First-principles data

Crystal, Symmetry, Theory, Volume [A^3/atom], lab value
AgAlTe2, P42/m, r²SCAN0, 36.6, AgAlTe2 (I-42d): volume = 29.31 Å³/atom (diffraction)
orthorhombic TaIrCu, "Imm2, No. 44", DFT-PBEsol, 14.3, -